Experiment gives NiTi (P21/m) a = 2.885, b = 4.12, c = 4.622 Å (powder, X-ray diffraction, on the paper's own axes). Experiment gives unstrained NiTi (low-temperature phase, P21/m) a density of 6.45 g/cm³ (Nitinol, near-equiatomic).
Q: What does PBE give for NiTi [P21/m] (-4.5% biaxial strain in the (010) plane)?
A: The lattice constant a is 2.795 Å, the lattice constant b is 4.224 Å, the lattice constant c is 4.702 Å, the density is 6.670 g/cm³, the mean distance to the nearest neighbour is 2.426 Å and the shortest distance from Ni to its first shell of neighbours is 2.426 Å.

Q: What does PBEsol give for MnFeSi4 [I422] (on the lattice of MnFeGe4)?
A: The density of states within about 0.2 eV of the Fermi level is 0.526 states/eV per atom, the spin polarisation near the Fermi level is -17.36 % and the largest spin moment on one atom is 1.310 μB.

Q: What does MACE-MPA-0 (machine-learned potential) give for CoGeMnSi [P21]?
A: The volume is 12 Å³ per atom.

Q: What does LDA give for Br8CuSbSn2 [P4mm] (remark: doubtful: it includes the strain energy of another functional's geometry)?
A: The energy of formation is -0.6 eV per atom.

Q: What does rev-vdW-DF2 give for WTaSe2Te2 [P-6m2] (+1.6% uniaxial strain along [1-100])?
A: The volume is 24 Å³ per atom.

Task: estimate the PBEsol result for Co3Li4NbO8 [R-3m].
Answer: net moment 0.6 μB per atom

Q: What does PBE give for GeO7SiY2 [Cm] (-1.5% uniaxial strain along [001], other dimensions held)?
A: The mean distance to the nearest neighbour is 1.790 Å, the shortest distance from Si to its first shell of neighbours is 1.642 Å and the longest distance from Si to its first shell of neighbours is 1.653 Å.

Task: estimate the HSE06@PBE result for BeS2SeZn2 [P3m1].
Answer: calculated band gap 3.1 eV

Q: What does GW (G0W0@PBE) give for BrCl2Rb3 [P-3m1] (on the lattice of Cs3Cl2Br)?
A: The calculated band gap is 6.5 eV.

Task: estimate the MACE-MPA-0 (machine-learned potential) result for LuIn2GaO6 [P-6m2].
Answer: energy of formation -2.3 eV per atom

Q: What does vdW-DF-C09 give for As2GaIn3N2 [R3m]?
A: The density of states within about 0.4 eV of the Fermi level is 0.132 states/eV per atom.

Q: What does PBEsol give for Hf2O9SnSr3 [P4/mmm]?
A: The density is 7.165 g/cm³, the mean distance to the nearest neighbour is 2.206 Å, the lattice constant a is 4.092 Å, the lattice constant c is 12.21 Å and the mean distance from the Hf site to its 6 nearest neighbours is 2.045 Å.

Task: estimate the PBE result for Ba2Au3Sb3O8 [R32].
Answer: volume 17 Å³ per atom

Q: What does PET-OMat-S (machine-learned potential) give for Cd5SeTe4 [R3m] (-1.2% biaxial strain in the (0001) plane)?
A: The energy relative to the unstrained cell is 2.220 meV/atom and the mean in-plane stress, positive in tension is -0.840 GPa.

Q: What does PBEsol give for AlB2N2P [P3m1]?
A: The elastic Debye temperature is 1022 K.

Task: estimate the AM05 result for Ba2S6SiV [P-3m1].
Answer: density of states within about 0.2 eV of the Fermi level 0.382 states/eV per atom, spin polarisation near the Fermi level 95.41 % and largest spin moment on one atom 1.002 μB

Task: estimate the PBE+D3(BJ) result for demicheleite-(Br) (bismuth sulfobromide) (-1.5% biaxial strain in the (100) plane).
Answer: longest distance from Bi to its first shell of neighbours 3.033 Å and strain normal to the (100) plane 1.283 %

Q: What does PET-MAD-S 1.6 (machine-learned potential) give for CsLiMoSe4 [F-43m]?
A: The volume is 47 Å³ per atom.

Q: What does HSE06 give for MgS3Ti [P1] (+2.25% shear strain between [100] and [010]) (remark: doubtful: the differences between the cells may be largely numerical noise or rounding)?
A: The calculated band gap is 0.9 eV.

Q: What does PBE+U give for Ba4NaO12V3 [Im-3m]?
A: The largest spin moment on one atom is 0.000 μB.

Measurements on unstrained MgGeO3 (Pbca) find an optical gap of 5.68 eV (polycrystal, 295 K, diffuse reflectance).
Q: What does HSE06@PBE give for clinopyroxene MgGeO3 [C2/c] (+3.6% uniaxial strain along [001], other dimensions held)?
A: The calculated band gap is 4.3 eV.

Task: estimate the PBE+D3(BJ) result for In3SSe2 [Cm] (+3% biaxial strain in the (001) plane).
Answer: longest distance from In to its first shell of neighbours 2.803 Å and strain normal to the (001) plane -2.480 %

In the lab, MoSSe (Janus 2H-type monolayer, P3m1) shows a highest zone-centre phonon of 441 cm⁻¹ (monolayer, 298 K, Raman).
Q: What does LDA give for MoSSe [P-6m2] (at 2 GPa) (remark: without LO-TO splitting)?
A: The top optical phonon is 468 cm⁻¹.

Task: estimate the MACE-MPA-0 (machine-learned potential) result for V4Al2CO [P-3m1].
Answer: bulk modulus 184 GPa

Q: What does r²SCAN give for a sheet of SnO (+1.5% uniaxial strain along a shortest lattice vector)?
A: The mean electron mass is 0.99 electron masses.

Q: What does PBEsol give for Li6SiTe [Pmmm]?
A: The energy of formation is -0.3 eV per atom.

Task: estimate the PBE result for ordered NiSi0.25Ge0.75 [Pm] (+3% biaxial strain in the (001) plane).
Answer: volume 14 Å³ per atom

Q: What does PBE give for ordered AlP0.5As0.5 [R3m] (+0.75% uniaxial strain along [11-20])?
A: The lowest optical phonon at the zone centre (negative if imaginary) is 89.84 cm⁻¹.

Task: estimate the r²SCAN result for Hf2Mo3N6W [P3m1] (at 2 GPa).
Answer: density of states within about 0.4 eV of the Fermi level 0.342 states/eV per atom

Q: What does PBE give for Li16Nb2N8O [R-3] (-0.75% biaxial strain in the (11-20) plane)?
A: The calculated band gap is 3.4 eV.

Q: What does PBEsol give for CoIrPtRu [P4mm]?
A: The calculated band gap is 0.0 eV.

Q: What does PBE give for ReS4Sn [Imma]?
A: The calculated band gap is 0.0 eV.